DFT-PBE run on orthorhombic Sn3Ni2Tb (space group Pbcm) finished: V/N = 20.2 Å³/atom
PBE+D3(BJ) run on CdI2-type stannic selenide finished: V/N = 25.5 Å³/atom [experiment: volume 25.74 Å³/atom (diffraction)]
PET-OMat-S (machine-learned potential) run on tetragonal ordered Sn0.25Si0.75 (space group P-4m2), under biaxial strain of -3% in the (001) plane finished: V/N = 23.0 Å³/atom
DFT-PBE run on orthorhombic NiZrSi (space group Pnma) finished: V/N = 15.0 Å³/atom
CHGNet 0.3.0 (machine-learned potential) run on monoclinic MoNbTi2S8 (space group C2/m), under biaxial strain of +1% in the (100) plane finished: V/N = 19.4 Å³/atom
DFT (r2SCAN) run on monoclinic carborundum (space group Cm) finished: V/N = 10.6 Å³/atom [experiment: SiC (R3m): volume 10.36 Å³/atom (diffraction)]
MACE-MPA-0 (machine-learned potential) run on 2H-copper indium oxide, under biaxial strain of -3.6% in the (0001) plane finished: V/N = 13.7 Å³/atom [experiment: unstrained CuInO2 (R-3m): volume 13.60 Å³/atom (diffraction)]
DFT-PBEsol run on NbAs (space group P63/mmc) finished: V/N = 17.3 Å³/atom [experiment: NbAs (I41md): volume 17.39 Å³/atom (diffraction)]
DFT-PBEsol run on NaLiY2Te4 (space group Cm) finished: V/N = 28.8 Å³/atom
DFT-PBEsol run on tetragonal Ga3AsSb2 (space group I-4m2), under biaxial strain of +1.5% in the (001) plane finished: V/N = 27.0 Å³/atom
PBE+D3(BJ) run on orthorhombic AuNaClI (space group Pmm2) finished: V/N = 26.5 Å³/atom
DFT (LDA) run on zinc-blende aluminium antimonide, pressurized to 1.5 GPa finished: V/N = 28.1 Å³/atom [experiment: AlSb (F-43m) at ambient pressure: volume 28.86 Å³/atom (diffraction)]
DFT (LDA) run on hcp Si (space group P63/mmc) finished: V/N = 13.9 Å³/atom [experiment: Si (Fd-3m): volume 20.02 Å³/atom (diffraction)]
DFT-PBE run on HfOS (space group P213) finished: V/N = 15.4 Å³/atom
DFT-PBEsol run on trigonal ordered Sn0.25Ge0.75 (space group P-3m1), under biaxial strain of +1.5% in the (0001) plane finished: V/N = 26.3 Å³/atom
DFT-PBE run on cubic potassium hexabromotellurate(IV) finished: V/N = 36.5 Å³/atom [experiment: volume 34.47 Å³/atom (diffraction)]
PW91 run on trigonal AgNi2Rh (space group P3m1) finished: V/N = 13.6 Å³/atom
DFT-PBE run on orthorhombic ordered Sn0.5Ge0.5O2 (space group Pmn21), under biaxial strain of +1% in the (010) plane finished: V/N = 11.2 Å³/atom
MACE-MPA-0 (machine-learned potential) run on tetragonal Al2NiNb (space group I-4m2), uniaxial strain ε = +1% along [100] finished: V/N = 14.9 Å³/atom
DFT-PBEsol run on tetragonal ordered Mn3Sn0.5Ge0.5C (space group P4/mmm), under biaxial strain of -4.5% in the (001) plane finished: V/N = 10.2 Å³/atom
DFT-PBEsol run on monoclinic ordered W0.5Mo0.5Ge0.5Si1.5 (space group Cm), under biaxial strain of +1% in the (001) plane finished: V/N = 13.9 Å³/atom
DFT-PBEsol run on orthorhombic ZnSiN2 (space group Pna21) finished: V/N = 10.4 Å³/atom
PBE+D3(BJ) run on orthorhombic ScB3N4 (space group Pmm2) finished: V/N = 9.9 Å³/atom
CHGNet 0.3.0 (machine-learned potential) run on TaP (space group I41md) finished: V/N = 16.0 Å³/atom
PET-MAD-S 1.6 (machine-learned potential) run on orthorhombic RbNa2S3 (space group Amm2) finished: V/N = 26.8 Å³/atom
PET-MAD-S 1.6 (machine-learned potential) run on titanium(IV) oxide-II (space group Pbcn), under biaxial strain of -3% in the (010) plane finished: V/N = 9.9 Å³/atom [experiment: unstrained TiO2 (P42/mnm): volume 10.39 Å³/atom (300 K, diffraction)]
DFT-PBE run on orthorhombic ordered Sn0.1Ge0.9 (space group Imm2), under biaxial strain of -3% in the (100) plane finished: V/N = 24.0 Å³/atom
PET-OMat-S (machine-learned potential) run on cubic AgNiAu2 (space group F-43m) finished: V/N = 16.2 Å³/atom
DFT-PBE run on LuFe2O4 (space group C2/m), -2% biaxial strain in the (001) plane finished: V/N = 12.1 Å³/atom [experiment: unstrained LuFe2O4 (R-3m): volume 12.34 Å³/atom (diffraction)]
DFT-PBEsol run on orthorhombic ordered Zr0.5Ti0.5O2 (space group Pmma) finished: V/N = 12.8 Å³/atom
PET-OMAD-S (machine-learned potential) run on In2GaAlS6 (space group P-6m2) finished: V/N = 20.7 Å³/atom
DFT-PBE run on Pb3SSeTe (space group I4mm) finished: V/N = 31.4 Å³/atom